Formula & Symmetry & Case & Method & Remark & Result & experimental value \\
\hline
BP, doped with 10^19.2 cm⁻³ Be, grown at 1100 °C with anion share 0.8 and 10^−2 bar of hydrogen, annealed at 925 °C & - & - & VASP (PBEsol) & - & decimal logarithm of the hole number density per cubic centimetre 19.20; E$_{A}$ − E$_{V}$ 0.0710 eV; log10 of the solubility limit in cm⁻³ 19.09; supersaturation (μ − μ$_{sat}$) 0.0439 eV & - \\
Au1 Bi2 Gd1 O6 & P2/m & - & r²SCAN & - & maximum magnetic moment on an individual atom 6.90 Bohr magnetons; saturation magnetization 0.00 T; ferromagnetic stabilization energy relative to the lowest competing magnetic order -1 meV per magnetic atom & - \\
Si:Ga ([Ga] = 10^16.7 cm⁻³) grown at 1100 °C & - & - & VASP (PBEsol with hybrid band edges) & in holes, at the solubility limit & doping limit in cm⁻³ (log10) 19.88 & - \\
β-zinc borate phosphate & - & - & r²SCAN & - & net spin moment 0.00 μ_B/atom & - \\
RhBr3 & C2/m & - & r²SCAN+rVV10 & - & density 5.50 g/cm3; energy above the convex hull of competing phases -563 meV/atom; E$_{coh}$ per atom 3.13 eV/atom & density 5.56 g/cm³ (monoclinic) \\
tetragonal BaNi2As2 & I4/mmm & - & r²SCAN+rVV10 & - & density 6.80 g/cm3; energy above the convex hull of competing phases -8 meV/atom; E$_{coh}$ per atom 4.39 eV/atom; density of states at the Fermi level 0.69 per eV per atom & - \\
Eu1 F6 Fe1 & R$\bar{3}$ & - & r²SCAN & - & density 4.07 g/cm3; energy above the convex hull of competing phases 71 meV/atom; E$_{coh}$ per atom 4.75 eV/atom & - \\
I2 O1 Th1 & P6$_{3}$/mmc & - & r²SCAN+rVV10 & - & interlayer sliding barrier 1.17 meV/Å^2; energy barrier for interlayer sliding at the more resistant gap if two exist 1.17 meV/Å^2 & - \\
copper containing trace tin at 250 °C under an applied −1.5 GPa & - & - & our DFT code (LDA) & positive pressure is hydrostatic tension & binding energy of a vacancy to the solute 0.465 eV; lattice relaxation volume of the solute 10.2 Å3; solute diffusion activation energy 1.86 eV; base-10 logarithm of the solute diffusivity D in cm²/s -19.96 & - \\
barium disilicide & P6/mmm & - & GGA-PBE & - & V/N 25.3 A^3/atom & volume 26.87 Å³/atom (diffraction) \\
KVO2(OH)2 & P212121 & compare: mixture & LDA against the same mixture & - & LDA decomposition energy (compound minus competing-phase mixture) 25 meV/atom & - \\
Ba1 Cu4 Se3 & Cmcm & - & r²SCAN & - & V/N 20.0 A^3/atom & - \\